DFT results

With r2SCAN+rVV10, we obtain for orthorhombic NH4SnI3 (Pnma) a position of the hole polaron level relative to the valence band edge of 0.76 eV and a STH binding energy of 0.212 eV.
Calculations on ZnO2 (Pa-3) with HSE06 yield a theoretical band gap of 4.5 eV. Measurements on ZnO2 (Pa-3) find a band gap of 4.6 eV (nanostructure, optical absorption).
With r²SCAN, we obtain for the (11-21) surface of LaRu3B2 (P6/mmm) a H2O adsorption energy ΔE_ads in the molecular state from r2SCAN of -0.81 eV.
Calculations on rock-salt NbN (treated as non-magnetic) with r²SCAN yield a formation enthalpy of -1.1 eV atom⁻¹. As measured, NbN (phase not stated) has a formation enthalpy of -59 kcal/mol, or -1.28 eV/atom (298 K).
With r²SCAN, we obtain for the (2 0 1) facet of tetragonal zirconium tantalum silicide (Zr2TaSi2) (P4/mbm) a surface energy per unit area of 2.2 J/m2.
Calculations on monoclinic Ag2CdSnTe2Se2 (C2) with HSE06 yield a theoretical minimum vertical gap between the valence and conduction bands of 0.67 eV and a theoretical band-gap energy (incl. SOC) of 0.52 eV.
Calculations on tetragonal CaNH (I4mm) with r²SCAN yield a crystallographic density D_x of 2.61 g cm⁻³, an E_compound − E_competing phases of 43 meV/atom and a cohesive energy E_c of 3.95 eV atom⁻¹.
Calculations on orthorhombic K3SbS4 (Cmc21) with HSE06 yield a theoretical minimum vertical gap between the valence and conduction bands of 3.39 eV and a theoretical band-gap energy (incl. SOC) of 3.39 eV.